1. Mo2SeTe3 in P3m1, -1.2% biaxial strain in the (0001) plane: GLLB-SC theoretical band-gap energy 1.04 eV
2. ordered W0.5Mo0.5SSe in No. 156, -1.5% biaxial strain parallel to (0001): PBE+D3(BJ) theoretical band-gap energy 0.76 eV; vs observed: W0.5Mo0.5SSe (alloy, P63/mmc): optical gap 1.74 eV (nanostructure, UV-Vis absorbance)
3. Zr2GeO6 in P-3m1, on the lattice of Zr2NbO6: DFT-PBE theoretical band-gap energy 1.89 eV
4. AlTaO4 in No. 12, -3.6% biaxial strain parallel to (001): PBE0@PBE theoretical band-gap energy 6.75 eV
5. NaAgHgO2 in I4mm, at 2.5 GPa: DFT-PBEsol theoretical band-gap energy 0.00 eV
6. SrIn2Ag in No. 123: PBE+D3(BJ) theoretical band-gap energy 0.00 eV
7. HfSiC2 in No. 6: DFT-PBEsol theoretical band-gap energy 0.00 eV
8. 4H-ZnS, +3.6% biaxial strain parallel to (0001): DFT-PBEsol theoretical band-gap energy 1.78 eV; vs observed: unstrained ZnS (4H, P63mc): band gap 3.85 eV
9. Ge2VSbSe5 in No. 156: DFT (LDA) theoretical band-gap energy 0.00 eV
10. Ga2AlBN4 in Pm: rSCAN theoretical band-gap energy 2.95 eV
11. BiSbS3 in No. 12: DFT-HSE06 theoretical band-gap energy 0.68 eV
12. TiSiCSn in No. 31: DFT-r2SCAN theoretical band-gap energy 0.00 eV
13. Sr2HfRuO6 in No. 124: HSEsol theoretical band-gap energy 0.00 eV
14. CsGeI2Br in No. 47, uniaxial [100] strain of +2%, laterally clamped: GLLB-SC theoretical band-gap energy 2.79 eV
15. β-GaN: GW (G0W0@PBE) theoretical band-gap energy 2.44 eV; vs observed: band gap 3.24 eV (zincblende, 300 K, direct)
16. ZrSnS4 in P3m1, +3% shear strain between [1-100] and [0001]: HSE06@PBE theoretical band-gap energy 1.83 eV
17. MgZnS2 in P-4m2: HSE06@PBE theoretical band-gap energy 3.79 eV
18. MgTiO3 in No. 140, under an applied pressure of 6 GPa: GLLB-SC theoretical band-gap energy 4.26 eV; vs observed: MgTiO3 (geikielite, R-3) at ambient pressure: band gap 3.7 eV
19. rock salt SrTe in No. 225, +3% biaxial strain parallel to (001): WC theoretical band-gap energy 1.68 eV; vs observed: unstrained SrTe (Fm-3m): smallest direct gap 3.6 eV (optical spectroscopy)
20. CsGaTe2 in No. 15, -3% biaxial strain parallel to (010), zero out-of-plane strain: HSE06@PBE theoretical band-gap energy 2.20 eV
21. Pt2NiCu9 in No. 123, -1% biaxial strain parallel to (110): DFT (LDA) theoretical band-gap energy 0.00 eV
22. δ1-MoN: PBE+D2 theoretical band-gap energy 0.00 eV; vs observed: MoN (phase not stated): band gap 0 eV (a metal, no gap)
23. SnTe, two-dimensional crystal, uniaxial strain ε_yy = -0.75%, y in-plane and ⊥ shortest lattice vector: DFT-PBEsol (remark: doubtful: the k-points may have missed a band edge, or a crossing of bands) theoretical band-gap energy 0.55 eV
24. zinc blende BP, -1.5% biaxial strain parallel to (001): B3LYP theoretical band-gap energy 2.50 eV; vs observed: unstrained BP (zinc blende, F-43m): band gap 2.0 eV